With PET-OMat-S (machine-learned potential), we obtain for NiRu<sub>3</sub>Al<sub>3</sub> [Cm] (remark: without LO-TO splitting) a highest phonon wavenumber at q = 0 (without LO–TO splitting) of 380 cm⁻¹. With DFT-PBEsol, we obtain for Si<sub>2</sub>GeSn [R3m] (+2.4% uniaxial strain along [1-100]) (remark: without LO-TO splitting) a highest phonon wavenumber at q = 0 (without LO–TO splitting) of 378 cm⁻¹. With CHGNet 0.3.0 (machine-learned potential), we obtain for MoWO<sub>5</sub> [Amm2] (remark: without LO-TO splitting) a highest phonon wavenumber at q = 0 (without LO–TO splitting) of 784 cm⁻¹. Calculations on B2 nickel monoaluminide [Pm-3m] with MACE-MPA-0 (machine-learned potential) (remark: without LO-TO splitting) yield a highest phonon wavenumber at q = 0 (without LO–TO splitting) of 275 cm⁻¹. With DFT-r2SCAN, we obtain for Ni<sub>3</sub>SeO<sub>6</sub> [R3] (remark: not the ground state; without LO-TO splitting) a highest phonon wavenumber at q = 0 (without LO–TO splitting) of 623 cm⁻¹. Calculations on boron monoarsenide [F-43m] (on the lattice of BP) with DFT-PBEsol (remark: without LO-TO splitting) yield a highest phonon wavenumber at q = 0 (without LO–TO splitting) of 809 cm⁻¹. As measured, unstrained BAs (zinc blende, F-43m) has a highest zone-centre phonon of 697.7 cm⁻¹ (single crystal, Raman spectroscopy). With PET-OMat-S (machine-learned potential), we obtain for BaF2 [Fm-3m] (on the lattice of SrF2) (remark: without LO-TO splitting) a highest phonon wavenumber at q = 0 (without LO–TO splitting) of 329 cm⁻¹. When unstrained BaF2 (fluorite, Fm-3m) is measured, the highest zone-centre phonon is 240.9 cm⁻¹ (single crystal, 300 K, Raman spectroscopy). With PET-MAD-S 1.6 (machine-learned potential), we obtain for ZnGeSe<sub>2</sub> [R-3m] (remark: without LO-TO splitting) a highest phonon wavenumber at q = 0 (without LO–TO splitting) of 198 cm⁻¹. Calculations on LaAg<sub>2</sub> [P6/mmm] with DFT-PBEsol (remark: without LO-TO splitting) yield a highest phonon wavenumber at q = 0 (without LO–TO splitting) of 153 cm⁻¹. Calculations on CsCd<sub>4</sub>P<sub>3</sub> [R-3m] with PET-OMat-S (machine-learned potential) (remark: without LO-TO splitting) yield a highest phonon wavenumber at q = 0 (without LO–TO splitting) of 260 cm⁻¹. With PET-OMAD-S (machine-learned potential), we obtain for WS3 [Pm-3m] (-1.2% biaxial strain in the (111) plane) (remark: without LO-TO splitting) a highest phonon wavenumber at q = 0 (without LO–TO splitting) of 412 cm⁻¹. With DFT-r2SCAN, we obtain for CdHgSeTe [Pmm2] (remark: without LO-TO splitting) a highest phonon wavenumber at q = 0 (without LO–TO splitting) of 168 cm⁻¹.